Simulation summary

| Crystal | Symmetry | Theory | Result | expt. |
|---|---|---|---|---|
| MgIrAl | #189 | DFT (r2SCAN) | calculated E$_{gap}$ 0.00 eV | - |
| K$_2$TeCl$_6$ (potassium hexachlorotellurate) | #14 | r²SCAN+rVV10 | rigidity modulus 5.6 GPa; Young's modulus 14.9 GPa; Poisson's ratio ν 0.33; calculated density 2.72 g/cc; hydrostatic bulk modulus 14.0 GPa; elastic anisotropy (universal index) 1.4 | K2TeCl6 (phase not stated): density = 2.645 g/cm³ |
| SrSnO$_3$ (strontium stannate) | #63 | DFT (r2SCAN) | mean atomic volume 13.2 Å^3/atom | SrSnO3 (Pnma): volume = 13.13 Å³/atom (diffraction) |
| IrCuZn$_2$ | #65 | DFT (r2SCAN) | N(E$_F$) 0.24 per eV per atom | - |
| Zr$_3$Ti$_3$N | #227 | DFT (r2SCAN) | Bader volume averaged over Zr sites 18.1 Å³; Bader volume averaged over Ti sites 18.5 Å³; Bader volume averaged over N sites 13.0 Å³ | - |
| TbNiGa4 | Cmcm | DFT (r2SCAN) | hyperbolic bandwidth 0.00 eV; mean imaginary part of the interband dielectric function from 800 to 2500 nm 44 | - |
| AsS (arsenic monosulfide) | #12 | r²SCAN+rVV10 | average partial charge on arsenic by Bader partitioning 0.58 e; average partial charge on sulfur by Bader partitioning -0.58 e | - |
| AcSnSbO$_6$ | #163 | r²SCAN with spin–orbit coupling | r²SCAN energy gap with spin-orbit interaction 3.73 eV | - |
| Ti$_3$SCl$_7$ | #143 | r²SCAN+U+rVV10 | formation energy from the elements -1.82 eV per atom | - |
| AuP$_2$ | #65 | DFT (r2SCAN) | N(E$_F$) 0.39 per eV per atom | - |
| FeCoP$_2$ | #31 | DFT (r2SCAN) | volume-normalised absorption cross-section of a small spherical particle in water over 400–700 nm 11 μm²/μm³; volume-normalised absorption cross-section of a small spherical particle in water over 700–1350 nm 3.2 μm²/μm³ | - |
| BaPd(PO$_4$)$_2$ | #12 | DFT (r2SCAN) | C$_{46}$ -10.2 GPa | - |
| KSnVO$_5$ | #15 | r²SCAN with spin–orbit coupling | VB spin splitting 0.00 meV; VB spin-splitting coefficient α 0.00 eV Å; spin splitting Δ$_{CB}$ 0.00 meV; spin-splitting strength α in the conduction band 0.00 eV Å | - |
| LaZnC | C2/m | DFT (r2SCAN) | mean atomic volume 20.4 Å^3/atom | - |
| K$_2$Hf$_2$S$_5$ | #15 | r²SCAN+rVV10 | Bader volume averaged over K sites 20.7 Å³; Bader volume averaged over Hf sites 13.7 Å³; Bader volume averaged over S sites 32.7 Å³ | - |
| V3Br8 | R-3m | r²SCAN+U+rVV10 | magnetization 0.28 T; spin polarization ratio at the Fermi level 100 % | - |